GGA-PBE gives the (0 0 1) surface of tetragonal barium orthotitanate in I4/mmm (13.5 Å film) a valence band maximum below the vacuum level of 3.2 eV.

GGA-PBEsol predicts that the (0 1 0) surface of monoclinic Ga5AlP6 in Cm (11.5 Å film) has an electron affinity (EA) of 4.4 eV.

rigid-ion Morse (force field) gives the (110) surface of anatase-type SnO2 in I41/amd (7.1 Å film) a surface energy σ of 2.4 J/m2.

PET-OMat-S (machine-learned potential) predicts that hexagonal Zr6GaTe2 in P-62m has a G_Hill of 46.65 GPa, a Hill-averaged Young's modulus of 122.3 GPa, a second-order elastic constant C11 of 171.5 GPa, a second-order elastic constant C12 of 85.21 GPa, a second-order elastic constant C13 of 77.34 GPa and a second-order elastic constant C33 of 150.9 GPa.

GGA-PBE predicts that the (11-20) surface of rhombohedral La2WO6 in R-3 (12.8 Å film) has a surface energy σ of 0.6 J/m2.

GGA-PBE gives the (110) surface of chalcopyrite AgInSe2 in I-42d (10.9 Å film) a valence band maximum below the vacuum level of 5.6 eV.

GGA-PBEsol gives a neutral Ru-on-B antisite in ThRu3B2 in P6/mmm (36-atom cell) a N(E) within ~0.4 eV of E_F of 0.642 states/eV per atom.

r²SCAN+D3(BJ)-ATM gives a neutral Ga vacancy (V_Ga) (next to 2 N) in monoclinic Ga3AlN2P2 in Cm (32-atom cell, from the pure elements) (remark: doubtful: it includes the strain energy of another functional's geometry) an E_f of 3.8 eV.

MACE-MPA-0 (machine-learned potential) predicts that the (1 0 0) surface of monoclinic WMo4 in C2/m (12.9 Å film) has a surface energy σ of 3.2 J/m2.

HSE06@PBE gives the (1 1 0) surface of tetragonal SnGeSeTe in P4mm (8.9 Å film) (remark: doubtful: the step to a band edge, which was taken from another method's bands, may not hold here) an electron affinity (EA) of 3.7 eV.

GGA-PBEsol predicts that the (11-20) surface of trigonal GaAlAs2 in P3m1 (4.0 Å film) has an electron affinity (EA) of 3.6 eV.

vdW-DF predicts that wurtzite copper(I) chloride in P63mc has an atomic volume of 22 Å^3/atom. Experimentally, it has a volume of 21.25 Å³/atom (diffraction).

rev-vdW-DF2 predicts that a sheet of monoclinic CrAsSe4 in P2/m (1 layer) has a heat of formation of -0.2 eV per atom.

PBE+D3(BJ) gives a sheet of trigonal InGaSSe in P3m1 (3 layers) an energy of cleavage of 0.4 J/m2.

r²SCAN predicts that Th3Si2 in P4/mbm has a heat of formation of -0.7 eV per atom. In experiments on it, the formation enthalpy is -279.6 kJ/mol (298 K).

GGA-PBEsol predicts that the (110) surface of W4Mo3 in I4/mmm (8.9 Å film) has a surface energy σ of 3.4 J/m2.

GGA-PBE predicts that a neutral F vacancy in K3CO3F in R-3c (32-atom cell, from the pure elements) has an E_f of 6.4 eV.

HSE predicts that a neutral Ga-on-Sc antisite defect (Ga_Sc) in trigonal Sc2InGaO6 in P-3m1 (30-atom cell) has a calculated widest DOS gap near the Fermi level E_F of 3.723 eV and a calculated electronic gap between occupied and empty levels of 3.723 eV.

LDA predicts that a neutral As vacancy (V_As) (site 4 of 4) in monoclinic In4AlAs4Sb in Cm (30-atom cell, from the pure elements) (remark: doubtful: it includes the strain energy of another functional's geometry) has an E_f of 2.6 eV.

GGA-PBE gives the (0 1 0) surface of orthorhombic GeSi5 in Imm2 (17.4 Å film, hydrogen-capped) a valence band maximum below the vacuum level of 4.5 eV.

GGA-PBEsol gives orthorhombic tridymite (silica) in C2221 a lattice parameter along the a axis of 5.001 Å, a cell parameter along the b axis of 8.877 Å, a length of lattice vector c of 8.316 Å, a density of 2.162 g/cm^3, a mean nearest-neighbour distance of 1.615 Å and a smallest interatomic separation of 1.610 Å. Experiment gives it a = 5.034, b = 8.755, c = 8.212 Å (diffraction, on the paper's own axes) and a density of 2.26 g/cm³ (α-tridymite).

GGA-PBEsol predicts that the (11-20) surface of h-MgO in P63/mmc (8.8 Å film) (remark: doubtful: it includes the strain energy of another functional's geometry) has a surface energy σ of 1.3 J/m2. Experiment gives MgO (Fm-3m) a mean surface energy of 1 J/m² (298 K, in vacuum or inert gas).

GGA-PBE predicts that the (1 0 0) surface of tetragonal HfTiN2 in P4/nmm (4.7 Å film) has a mean nearest-neighbour distance of 2.082 Å, a vertical distance between the film's topmost and bottommost nuclei of 3.071 Å and a smallest interatomic separation of 1.980 Å.

GGA-PBE predicts that the (1 1 0) surface of cubic MnCrGe2 in Fm-3m (4.1 Å film) (remark: doubtful: it includes the strain energy of another functional's geometry) has a surface energy σ of 0.3 J/m2.